Computed values

PET-OMAD-S (machine-learned potential) predicts that InGaAlP3 (P3m1) (-2.25% axial strain along [1-100] at fixed cross-section) has an energy relative to the unstrained cell of 4.617 meV/atom and a uniaxial stress, positive in tension of -3.022 GPa.
GFN1-xTB (tight binding) predicts that rhombohedral tungsten disulfide (uniaxial strain ε = -1.6% along [11-20]) has an energy relative to the unstrained cell of 2.791 meV/atom and a uniaxial stress, positive in tension of -3.369 GPa.
DFT-PBE gives NiCu3Al4 (P4/mmm) (-1.5% biaxial strain in the (110) plane) a density of states within about 0.2 eV of the Fermi level of 0.214 states/eV per atom.
DFT-PBEsol predicts that alpha-lithium gallate (R-3m) has a mean electron effective mass of 0.40 electron masses.
DFT-HSE06 gives BiScO3 (R3c) (-0.5% biaxial strain in the (0001) plane) a calculated smallest direct gap of 4.331 eV.
DFT-PBEsol predicts that ordered Hf0.5Zr0.5O2 (Pc) (biaxially strained by -1.6% in the (001) plane) has a volume of 11 Å³ per atom.
DFT (LDA) gives In7BP6As2 (Pm) a formation energy of -0.1 eV per atom.
DFT-PBE gives Mg3CdZn2O6 (Cm) (biaxially strained by +2% in the (001) plane) a lattice constant a of 12.40 Å, a lattice constant b of 3.413 Å, a lattice constant c of 7.749 Å, a density of 4.316 g/cm³, a mean distance to the nearest neighbour of 2.019 Å and a shortest distance from O to its first shell of neighbours of 1.969 Å.
DFT (LDA) predicts that aluminum chloride (AlCl3) (R-3) (remark: doubtful) has a mean electron effective mass of 0.47 electron masses.
B3LYP gives SnSSe (P2/m) (+3% uniaxial strain along [001]) a calculated smallest direct gap of 1.939 eV.
DFT-PBEsol predicts that Cr3GaO (Pm-3m) (at 10 gigapascals) has a lattice constant a of 3.737 Å, a density of 7.691 g/cm³, a mean distance to the nearest neighbour of 2.023 Å, a shortest distance from O to its first shell of neighbours of 1.869 Å, a longest distance from O to its first shell of neighbours of 1.869 Å and a change in volume of -3.695 %.
DFT-PBEsol predicts that Ta2Si3C5 (I-4m2) (biaxially strained by -0.8% in the (001) plane) has a lattice constant a of 3.161 Å, a lattice constant c of 23.53 Å, a density of 7.151 g/cm³, a mean distance to the nearest neighbour of 1.938 Å, a shortest distance from Ta to its first shell of neighbours of 2.059 Å and a longest distance from Ta to its first shell of neighbours of 2.074 Å.
DFT-PBEsol gives ordered TiTa1.5Nb1.5C2 (P3m1) (uniaxial strain ε = -1.5% along [0001]) a volume of 13 Å³ per atom.
r2SCAN+D3(BJ) gives Al2GaP3 (Cc) a volume of 20 Å³ per atom.
DFT-PBEsol gives In2PBi (R3m) (-2.4% axial strain along [11-20] at fixed cross-section) a mean distance to the nearest neighbour of 2.623 Å, a shortest distance from Bi to its first shell of neighbours of 2.811 Å and a longest distance from Bi to its first shell of neighbours of 2.896 Å.
r2SCAN+SOC gives ordered AuCl0.5Br0.5 (R-3m) a calculated band gap of 0.0 eV.
LAK gives Pb3Ti2SnO9 (Pm) (remark: doubtful: it includes the strain energy of another functional's geometry) a formation energy of -2.4 eV per atom.
PET-OMAD-S (machine-learned potential) gives Cd3S2Se (P3m1) (remark: without LO-TO splitting) a highest zone-center phonon frequency of 288 cm⁻¹.
DFT-PBE gives Ba2TiNbO6 (Fm-3m) a formation energy of -3.0 eV per atom.
rev-vdW-DF2 gives AlBN2 (Pmm2) (at 1 gigapascals) (remark: doubtful) a hole mass (harmonic mean over directions) of 1.062 m_e.
HSEsol predicts that Ge3Si (P63mc) (-1.6% biaxial strain in the (0001) plane) has a calculated band gap of 0.7 eV.
DFT-r2SCAN gives iron (Fe) (Fm-3m) (remark: doubtful) a density of states within about 0.2 eV of the Fermi level of 1.596 states/eV per atom, a mean Fermi velocity of 3.785 10⁵ m/s, a shear modulus (Hill average) of 185.0 GPa, a Young's modulus (Hill average) of 464.2 GPa, an elastic constant C11 of 455.2 GPa and an elastic constant C12 of 245.2 GPa. In experiments on Fe (Im-3m), the shear modulus is 83 GPa (298 K). In experiments on Fe (bcc, Im-3m), the Young's modulus is 211 GPa.
DFT-PBE predicts that tetragonal tungsten trioxide (P4/ncc) (biaxially strained by +3% in the (100) plane) has a lattice constant c of 8.208 Å, a density of 6.487 g/cm³, a mean distance to the nearest neighbour of 1.841 Å, a shortest distance from O to its first shell of neighbours of 1.758 Å, a longest distance from O to its first shell of neighbours of 1.923 Å and a strain normal to the (100) plane of -1.558 %. Measurements on unstrained WO3 (P21/c) find a density of 7.16 g/cm³. Measurements on unstrained WO3 (P4/ncc) find a = 5.288, c = 7.863 Å (diffraction).
DFT (LDA) predicts that Sn3S2Se4 (P-3m1) (P-3m1 configuration, 33% heteroatomic pairs) has a calculated band gap of 0.4 eV.
DFT-PBE gives CrB-type NdGa (biaxially strained by -2% in the (010) plane) a volume of 26 Å³ per atom. In experiments on unstrained NdGa (Cmcm), the volume is 26.04 Å³/atom (diffraction).
DFT-PBEsol gives FeSi-type cobalt monosilicide a density of 6.848 g/cm³, a mean distance to the nearest neighbour of 2.297 Å, a lattice constant a of 4.386 Å and a mean distance from the Co site to its 7 nearest neighbours of 2.350 Å. Experiment gives it a density of 6.58 g/cm³ and a = 4.447 Å (FeSi type (B20), X-ray diffraction).
DFT-PBEsol predicts that zirconium silicate (ZrSiO4) (C2/m) has a lowest optical phonon at the zone centre (negative if imaginary) of -95.82 cm⁻¹.
DFT-r2SCAN gives La2RuMnO6 (Fm-3m) a net magnetic moment of 0.4 μB per atom.
SevenNet-l3i5 (machine-learned potential) gives MnCoPd3Pt3 (P-4m2) (remark: without LO-TO splitting) a highest zone-center phonon frequency of 223 cm⁻¹.
DFT-PBE predicts that Ca2TiNbO6 (P4/mmm) has a density of 4.241 g/cm³, a mean distance to the nearest neighbour of 2.110 Å, a lattice constant a of 3.957 Å, a lattice constant c of 7.924 Å and a mean distance from the Ca site to its 12 nearest neighbours of 2.804 Å.
rVV10 predicts that GeSn2C2 (R3m) has a density of 5.979 g/cm³, a mean distance to the nearest neighbour of 2.077 Å, a lattice constant a of 3.708 Å, a lattice constant c of 46.75 Å and a mean distance from the Sn site to its first shell of neighbours of 2.278 Å.
r2SCAN0 gives Pb2TiSnO6 (Pmm2) (+1.5% biaxial strain parallel to (010), zero out-of-plane strain) a calculated smallest direct gap of 3.968 eV.